DFT results

Calculations on FeCoPtNi (Pmmm) with PW91 yield a magnetic moment of 1.41 Bohr magnetons per atom. In experiments on FeCoPtNi (alloy, Fm-3m), the saturation moment per atom is 1.452 μB (50 K, isothermal magnetization).
With GGA-PBEsol, we obtain for α-Cr2O3 (-0.75% uniaxial strain along [0001]) a magnetic moment of 0.00 Bohr magnetons per atom.
Calculations on La2NiMnS6 (Fm-3m, #225) with PW91 yield a magnetic moment of 0.34 Bohr magnetons per atom.
With GGA-PBE, we obtain for FeNiGe2 (Pmc21, #26) a magnetic moment of 0.26 Bohr magnetons per atom.
With LDA, we obtain for CoAgCu2 (Pmm2, #25) a magnetic moment of 0.36 Bohr magnetons per atom.
Calculations on VAl3N (Pm-3m) with GGA-PBE (remark: doubtful) yield a magnetic moment of 0.20 Bohr magnetons per atom.
With GGA-PBEsol, we obtain for Mn2SSe (C2/m, #12) (+0.8% uniaxial strain along [001]) a magnetic moment of 0.00 Bohr magnetons per atom.
Calculations on CuMnO2 (P-1, #2) (at 3 GPa) with r2SCANh yield a magnetic moment of 0.00 Bohr magnetons per atom.
With GGA-PBE, we obtain for MnRhNiSn (F-43m, #216) a magnetic moment of 1.07 Bohr magnetons per atom. Experimentally, MnRhNiSn (L2_1 Heusler, Fm-3m) has a saturation moment per atom of 1.01 μB.
Calculations on MnS (R-3m, #166) with WC+U yield a magnetic moment of 0.00 Bohr magnetons per atom.
With LDA, we obtain for stannite Cu2MnSnS4 (I-42m, #121) a magnetic moment of 0.60 Bohr magnetons per atom. In the lab, it shows a saturation moment per atom of 0.5875 μB (in a saturating field, 1.4 K, vibrating-sample magnetometry).
Calculations on Gd3Ga2Al10 (Imm2, #44) with PBE+U yield a magnetic moment of 1.47 Bohr magnetons per atom.
Calculations on MnPt (P4/mmm) with revPBE (remark: not the ground state) yield a magnetic moment of 2.14 Bohr magnetons per atom.
With r²SCAN, we obtain for CuCo6Ni5 (P3m1, #156) a magnetic moment of 1.20 Bohr magnetons per atom.
With GGA-PBEsol, we obtain for AgCd2FeO4 (P2/m, #10) a magnetic moment of 0.53 Bohr magnetons per atom.
Calculations on V2S3Se (P3m1, #156) with PBE+D3(BJ) yield a magnetic moment of 0.26 Bohr magnetons per atom.
Calculations on alpha-CoSO4 (spins ferromagnetic) with PBE+U yield a magnetic moment of 0.50 Bohr magnetons per atom.
With GGA-PBE, we obtain for CrFeCuGa (P4mm, #99) (at 16 GPa) a magnetic moment of 0.00 Bohr magnetons per atom.
With LDA, we obtain for Cd3Cu5O8 (Imm2) a magnetic moment of 0.00 Bohr magnetons per atom.
Calculations on MnSe (Fm-3m, #225) (on the lattice of MnS) with PBE+U yield a magnetic moment of 2.43 Bohr magnetons per atom.
With PBE0, we obtain for CsRbMnF6 (F-43m, #216) a magnetic moment of 0.33 Bohr magnetons per atom.
Calculations on CuO2 (Fd-3m) (+2% biaxial strain in the (001) plane) with GGA-PBE yield a magnetic moment of 0.33 Bohr magnetons per atom.
With GGA-PBEsol, we obtain for NiP (P63/mmc, #194) (on the lattice of NiAs) a magnetic moment of 0.00 Bohr magnetons per atom.
Calculations on CaCu5-type LaCo5 (P6/mmm, #191) (+2% biaxial strain in the (0001) plane, other dimensions held) with GGA-PBE yield a magnetic moment of 1.17 Bohr magnetons per atom. When unstrained LaCo5 (CaCu5 type, P6/mmm) is measured, the saturation moment per atom is 1.18 μB.